{"compound": "orthorhombic YMn₂Ge₂", "space_group": "Fmmm", "method": "SevenNet-0 (machine-learned potential)", "mean atomic volume [A^3/atom]": 16.9}
{"compound": "CsH2AsO4", "space_group": "Fdd2", "expt.": "volume 15.72 Å³/atom (diffraction)", "method": "SevenNet-l3i5 (machine-learned potential)", "mean atomic volume [A^3/atom]": 16.8}
{"compound": "monoclinic ordered Cs₀.₄Na₀.₂Li₀.₄Br", "space_group": "C2/m", "method": "HSE06", "mean atomic volume [A^3/atom]": 33.2}
{"compound": "rhombohedral ordered In₀.₂Ga₀.₈P", "space_group": "R3m", "method": "r2SCAN", "mean atomic volume [A^3/atom]": 21.3}
{"compound": "monoclinic Rb₂AsSnH", "space_group": "P2₁/m", "method": "PET-OMat-S (machine-learned potential)", "mean atomic volume [A^3/atom]": 32.9}
{"compound": "MnCo4", "space_group": "P-1", "method": "MEAM (force field)", "mean atomic volume [A^3/atom]": 11.2}
{"compound": "monoclinic Cu₃Ag₄AuAl", "space_group": "Cm", "method": "PET-OMat-S (machine-learned potential)", "mean atomic volume [A^3/atom]": 15.5}
{"compound": "RuCoPbO6", "space_group": "P312", "method": "PBEsol", "mean atomic volume [A^3/atom]": 12.1}
{"compound": "Sc6Pd4CuAg", "space_group": "I4/mmm", "method": "PET-MAD-S 1.6 (machine-learned potential)", "mean atomic volume [A^3/atom]": 18.1}
{"compound": "monoclinic BaCaPdO₃", "space_group": "C2/c", "method": "vdW-DF-cx", "mean atomic volume [A^3/atom]": 15.4}
{"compound": "rhombohedral Ta₂NbAg₆", "space_group": "R3̄m", "method": "SOGGA", "mean atomic volume [A^3/atom]": 16.4}
{"compound": "tetragonal Hf₂IrSi₂", "space_group": "P4/mbm", "method": "PBEsol", "mean atomic volume [A^3/atom]": 15.9}
{"compound": "monoclinic ordered Mg₀.₅Hg₀.₅Se", "space_group": "Cm", "method": "r2SCAN", "mean atomic volume [A^3/atom]": 27.8}
{"compound": "Hf4P5", "space_group": "I4/m", "method": "PET-MAD-S 1.6 (machine-learned potential)", "mean atomic volume [A^3/atom]": 19.2}
{"compound": "W3Mo3Al2", "space_group": "Pmm2", "method": "PET-OMAD-S (machine-learned potential)", "mean atomic volume [A^3/atom]": 15.0}
{"compound": "orthorhombic AgZn₂AlSe₄", "space_group": "Fmm2", "method": "PET-MAD-S 1.6 (machine-learned potential)", "mean atomic volume [A^3/atom]": 23.6}